When Pt3Zn3Sn2 (space group Pmm2) is calculated with PET-OMat-S (machine-learned potential), the polycrystalline shear modulus in the Voigt-Reuss-Hill approximation is 20.41 GPa and the Young's modulus (Voigt–Reuss–Hill average) is 56.97 GPa.

When PdCoOS (space group R3m) (+2% biaxial strain in the (11-20) plane) is calculated with PET-MAD-S 1.6 (machine-learned potential), the strain energy per atom is 11.04 meV per atom and the avg. in-plane stress (+ = tension) is 6.808 GPa.

We ran MACE-MPA-0 (machine-learned potential) on VTi2Hf2N5 (space group #139) (biaxially strained by -1% in the (001) plane) and found that its strain energy per atom is 3.482 meV per atom and its avg. in-plane stress (+ = tension) is -5.440 GPa.

When Al6MoNb (space group #187) (under 2.5 GPa) is calculated with PBEsol, the mean density of states in a window of roughly ±0.2 eV centred on E_F is 0.631 states/eV per atom.

When Sn2S2SeTe (space group #156) (biaxially strained by -0.75% in the (0001) plane) is calculated with r2SCAN+D3(BJ), the computed energy band gap is 0.00 eV.

When Cs5RbCl6 (space group P2/m) is calculated with PET-MAD-S 1.6 (machine-learned potential), the atomic volume is 34.7 A^3/atom.

When a 2D sheet of YI3 (yttrium iodide) (fixed SbI3 cell) is calculated with LDA, the hole effective mass m_h* harmonically averaged over directions is 0.424 m_e.

We ran r2SCAN on TiVTa2Si4 (space group #25) and found that its atomic volume is 14.9 A^3/atom.

When TiAl2BaO6 (space group #123) is calculated with MACE-MPA-0 (machine-learned potential) (remark: without LO-TO splitting), the top zone-centre optical mode is 895 cm⁻¹.

We ran PBEsol+D3 on Mg2LiNaF6 (space group #38) (biaxially strained by -2% in the (100) plane) and found that its atomic volume is 10.1 A^3/atom.

We ran PBEsol on Sn4PbS5 (space group #139) (under uniaxial strain of -2% in the [110] direction) and found that its average strain perpendicular to the loading direction is 0.173 %.

We ran PBE+U on Zn2Co4Rb2O7 (space group #136) and found that its E_form is -1.43 eV atom⁻¹.

We ran PBE on AlGa2N2P (space group #156) (biaxially strained by -0.75% in the (0001) plane) and found that its ε_⊥ (normal to the (0001) plane) is 0.420 %.

When HfSSe (space group #156) (under uniaxial strain of +2% in the [11-20] direction) is calculated with HSE06, the computed smallest valence-to-conduction band gap at the same k-point is 2.235 eV.

We ran PBE on O3-VNaO2 (biaxially strained by -1.5% in the (001) plane) (remark: not the ground state) and found that its maximum spin magnetic moment on a single atom is 1.450 Bohr magnetons. Measurements on unstrained VNaO2 (C2/m) find an ordered moment of 0.98 μB (powder, for V).

When Zr2Si3C3Sn2 (space group #160) (fixed Pb2Si3C3Sn2 cell) is calculated with rev-vdW-DF2, the average nearest-neighbor distance ⟨d_NN⟩ is 2.294 angstrom and the first-shell ⟨d⟩ at the Zr site is 3.202 angstrom.